Calculated properties

When Ti₅C₂N₃ (#139) ((110) in-plane biaxial strain of -1%) is calculated with revTPSS, the average DOS within approximately ±0.2 eV of the Fermi level is 0.319 states/eV per atom.

We ran PBE+D3 on AlBP₂ (#1) (Cm-ordered) and found that its volume per atom is 15.8 A^3/atom.

When B2 PdCu is calculated with DFT (PBEsol), the B0 is 185 GPa.

When Fe₂Pt₃Ni₃ (#65) (at a pressure of 20 GPa) is calculated with DFT (PBE), the average DOS within approximately ±0.2 eV of the Fermi level is 0.833 states/eV per atom, the DOS spin polarization near EF is -53.36 % and the largest local magnetic moment (spin contribution) is 2.991 μB.

When Sc₂AlGaSb₄ (#123) is calculated with DFT (PBE), the volume per atom is 25.5 A^3/atom.

We ran DFT (PBE) on Pb₂ZrTiO₆ (#123) (at a pressure of 3 GPa) (remark: doubtful) and found that its effective mass of electrons is 0.78 m0.

When InSe (#194) is calculated with PET-OMat-S (machine-learned potential), the volume per atom is 26.6 A^3/atom.

We ran GFN1-xTB (tight binding) on AlB₇As₈ (#25) (remark: doubtful: it relaxed to a cell whose proportions differ from the given one's by over 8%) and found that its lowest zone-centre optic mode frequency (negative when imaginary) is -366.9 1/cm.

When Ga6SbBi5 (Cm) (-4.5% uniaxial strain along [010], other dimensions held) is calculated with rev-vdW-DF2, the average DOS within approximately ±0.4 eV of the Fermi level is 0.098 states/eV per atom.

When GeSi₃C₃Sn (#6) (-0.75% [001] uniaxial strain) is calculated with r2SCAN meta-GGA, the volume per atom is 13.9 A^3/atom.

When HfSiO4 (F-43m) (-2.4% uniaxial strain along [111]) is calculated with DFT (PBEsol), the volume per atom is 22.8 A^3/atom. Measurements on unstrained HfSiO4 (I41/amd) find a volume of 10.73 Å³/atom (diffraction).

When SnZnSe₂ (#187) is calculated with rev-vdW-DF2 (remark: doubtful: it includes the strain energy of another functional's geometry), the formation energy is -0.37 eV per atom.

When Cr2CN (P4/mmm) (at 8 GPa) is calculated with DFT-LDA, the magnetization M is 0.45 μ_B/atom.

We ran DFT (PBEsol) on MnMoN₂ (#187) (at a pressure of 3 GPa) and found that its volume per atom is 8.9 A^3/atom.

We ran DFT (PBEsol) on LaYAl₂O₆ (#155) ((0001) in-plane biaxial strain of +1.2%) and found that its lowest zone-centre optic mode frequency (negative when imaginary) is -76.95 1/cm, its ⟨ε∞⟩ is 4.505, its long-wavelength refractive index n∞ averaged over polarisation directions is 2.123 and its signed birefringence (nε − nω) is -0.042.

We ran DFT (PBE) on NaInGeF₆ (#216) and found that its volume per atom is 16.5 A^3/atom.

We ran GFN1-xTB (tight binding) on GaAl₇P₈ (#6) (-1% [010] uniaxial strain) and found that its volume per atom is 21.5 A^3/atom.

When Sn4S5Se3 (P3m1) is calculated with PBE+D3(BJ), the average DOS within approximately ±0.4 eV of the Fermi level is 0.387 states/eV per atom.

When SrZnAsF (P4/nmm) (on the lattice of SrZnPF) is calculated with DFT (PBEsol) (remark: without LO-TO splitting), the highest phonon wavenumber at q = 0 (without LO–TO splitting) is 317 1/cm.

We ran rVV10 on GeBi₂Sb₂Te₇ (#156) and found that its calculated energy gap is 0.26 eV.

We ran DFT (PBEsol) on Ti₃C₂Ge MAX phase (-3% [1-100] uniaxial strain) and found that its volume per atom is 11.8 A^3/atom.

We ran HSE06@PBE on GeSi5C6 (P3m1) (-4.5% biaxial strain in the (0001) plane, other dimensions held) and found that its calculated energy gap is 2.29 eV.

When V₂RuCoSi₂ (#166) is calculated with DFT (PBE), the average DOS within approximately ±0.2 eV of the Fermi level is 0.960 states/eV per atom.

When Ga₂Al₅As₇ (#5) ((100) in-plane biaxial strain of +1.5%) is calculated with DFT (PBE), the hole effective mass mh* harmonically averaged over directions is 0.182 m0.